First-principles data

Crystal & Space group & Case & Theory & Remark & Result & measured \\
\hline
tetragonal intermetallic RuNi$_8$ & I4/mmm & - & r2SCAN+rVV10 & - & density of states within about 0.4 eV of the Fermi level 0.975 states/eV per atom; spin polarisation near the Fermi level -56.52 %; largest spin moment on one atom 1.576 μB & - \\
CsRbSnI6 & F-43m & Fe substituting for Sn, 1 in 4 & PBEsol+U & doubtful: the moment doesn't fit the electron count, so bands are partly filled on this k-mesh & net spin moment of the cell 5.497 μB; largest spin moment on one atom 3.882 μB & - \\
wolframite-type NiMoO$_4$ & P2/c & substitutional silicon on the molybdenum site, 1 in 4 & DFT-r2SCAN & not the ground state & calculated widest gap near the Fermi level 0.559 eV; calculated gap between filled and empty levels 0.000 eV & undoped NiMoO4 (P2/c): band gap = 1.7 eV (polycrystal, 295 K, optical reflectance edge) \\
rhombohedral cobalt osmium fluoride (CoOsF$_6$) & R$\bar{3}$ & substitutional gold on the cobalt site, 1 in 4 & DFT-r2SCAN & doubtful: two programs disagree under PBEsol & net spin moment of the cell 18 μB & - \\
orthorhombic rubidium lithium silver bromide (RbLiAg$_2$Br$_4$) & I222 & neutral silver vacancy, 32-atom cell, from the pure elements & DFT-r2SCAN & - & defect formation energy 0.94 eV & - \\
orthorhombic In$_4$Al$_2$B$_2$Sb$_7$As & Imm2 & - & DFT-PBEsol & - & volume 27.9 Å³/atom & - \\
hexagonal intermetallic Zr$_6$CoIn$_2$ & P$\bar{6}$2m & substitutional tantalum on the zirconium site (13-fold site), 1 in 18 & optB88-vdW & doubtful: it includes the strain energy of another functional's geometry & substitution energy 0.90 eV & - \\
tetragonal Hg$_2$Zn$_2$SeTe$_3$ & P$\bar{4}$m2 & substitutional arsenic on the tellurium site (next to 2 Hg and 2 Zn), 1 in 12 & DFT-PBEsol & - & calculated gap between filled and empty levels 0.000 eV & - \\
tetragonal CsO$_4$I & I4$_1$/amd & - & mBEEF & - & calculated band gap 3.36 eV & - \\
tetragonal LaYSc$_2$Zn$_2$In$_2$ & P$\bar{4}$m2 & - & DFT-HSE06 & - & energy of formation -0.40 eV/atom & - \\
hexagonal intermetallic Co$_3$PtNi$_3$ & P6$_3$/m & - & DFT-PBEsol & without LO-TO splitting & top optical phonon 278 cm-1 & - \\
cubic tantalum cobalt boride (Ta$_2$Co$_6$B) & Fm$\bar{3}$m & substitutional nitrogen on the boron site, 1 in 4 & DFT-r2SCAN & - & substitution energy 0.95 eV & - \\
SrLaAgS2Te & Cmcm & neutral S-on-Ag antisite, 36-atom cell & vdW-DF-C09 & doubtful & net spin moment of the cell 0.328 μB; largest spin moment on one atom 0.089 μB & - \\
(001) triclinic CuZn$_2$P$_2$O$_8$ surface & P$\bar{1}$ & 12.3 Å film & DFT-PBEsol & - & largest spin moment on one atom 0.613 μB & - \\
Hf2IrCo2 & P4/mbm & - & DFT-r2SCAN & - & lattice constant a 6.671 Å; lattice constant c 3.377 Å; density 14.74 g/cm³; mean distance to the nearest neighbour 2.417 Å; shortest distance between two atoms 2.187 Å & - \\
cubic intermetallic LaYRuPd & F$\bar{4}$3m & - & r2SCAN+SOC & - & energy of formation -0.51 eV/atom & - \\
VIr2Zn & P4/mmm & - & OFR2 & - & density of states within about 0.2 eV of the Fermi level 0.754 states/eV per atom; mean Fermi velocity 4.862 10⁵ m/s & - \\
tetragonal intermetallic MnCoPd$_6$ & P4/mmm & neutral cobalt vacancy, 32-atom cell & DFT-r2SCAN & - & mean outward shift of the defect site's first shell of neighbours -0.006 Å; largest shift of a host atom 0.021 Å & - \\
tetragonal intermetallic Fe$_4$RhPd$_4$ & I4/mmm & - & BLYP & - & density of states within about 0.2 eV of the Fermi level 1.127 states/eV per atom; spin polarisation near the Fermi level -65.89 %; largest spin moment on one atom 2.972 μB & - \\
tetragonal platinum telluride (Pt$_8$Te) & I4/mmm & (001) slab, 4.0 Å film & DFT-r2SCAN & doubtful & density of states within about 0.2 eV of the Fermi level 1.249 states/eV per atom & - \\
rhombohedral cesium potassium cadmium arsenide (Cs$_2$K$_2$CdAs$_2$) & R$\bar{3}$m & - & mBEEF & - & energy of formation -0.53 eV/atom & - \\
monoclinic Sb$_4$STe$_5$ & Cm & ultrathin sheet, 1 layer & r2SCAN+D4 & - & cleavage energy 0.25 J/m2 & - \\
trigonal TaMo$_3$S$_3$Se$_5$ & P3m1 & neutral copper interstitial, 36-atom cell & rMS-RPBEl & - & density of states within about 0.4 eV of the Fermi level 0.209 states/eV per atom & - \\
rhombohedral Y$_8$CTe$_3$S$_3$ & R$\bar{3}$m & substitutional phosphorus on the sulfur site, 1 in 6 & HSE12s & - & density of states within about 0.4 eV of the Fermi level 0.408 states/eV per atom & - \\